Computed values

We ran r2SCAN+rVV10 on KNa₂BiO₄ (#12) and found that its average volume per atom is 14.3 Å³/atom.
When NaRhSn (P4/nmm) is calculated with DFT-r2SCAN, the magnetization M is 0.00 μB/atom.
We ran DFT-r2SCAN on the (10-11) surface of Ta₃₆AuSi₁₇C₁₈ (#187) and found that its surface energy per unit area is 2.33 J/m2.
When Sr₁₁Sb₄Te₅ (#9) is calculated with r2SCAN+rVV10, the shear modulus is 21 GPa and the Young's modulus E is 52 GPa.
When MgMn₂Si₄O₁₂ (#2) is calculated with r2SCAN+U+rVV10, the exfoliation energy E_exf (dispersion term omitted) is 3 meV/Å².
We ran DFT-HSE06 on Na3Sr2YW4Re2O24 (I-4) and found that its theoretical electronic band gap is 4.47 eV.
When the (101) surface of YGeO (#129) is calculated with DFT-r2SCAN, the r2SCAN energy change on adsorption of NH₃ without dissociation is -0.87 eV.
We ran DFT-r2SCAN on TaNi₂Cu (#12) and found that its average volume per atom is 12.6 Å³/atom.
When YAl(BO₃)₂ (#148) is calculated with an estimate of Ce³⁺'s light (r2SCAN+U ΔSCF and a learned potential's force constants, scaled to measurement), the estimated photon energy of 5d → 4f emission from trivalent cerium is 3.60 eV.
When Be₃AsN (#161) is calculated with DFT-HSE06, the theoretical min. direct gap is 1.40 eV and the theoretical SOC-corrected band gap is 1.37 eV.
We ran r2SCAN+rVV10 on AgMgInSe₃ (#8) and found that its heat of formation is -0.80 eV per atom.
When K₃ReO₅ (#152) is calculated with DFT-HSE06, the heat of formation is -1.80 eV per atom.
When RbGa₂AlF₈ (#67) is calculated with r2SCAN+rVV10, the bulk modulus is 51 GPa.
We ran HSE06 (with r2SCAN's spin-orbit coupling added) on Pb8Ti15TcO39N (Cm) (gap: HSE06, wavelength: 589, thickness: 500) and found that its theoretical SOC-corrected band gap is 2.53 eV and its theoretical lowest direct gap minus fundamental gap (SOC included) is 0.01 eV.
When Pt2Nb4N3 (P-3m1) is calculated with DFT-r2SCAN, the average volume per atom is 12.6 Å³/atom.
We ran DFT-r2SCAN on cubic Y2O3 (Ia-3) and found that its bulk modulus is 149 GPa. When Y2O3 (Ia-3) is measured, the bulk modulus is 147 GPa (C-type cubic bixbyite, powder, high-pressure XRD).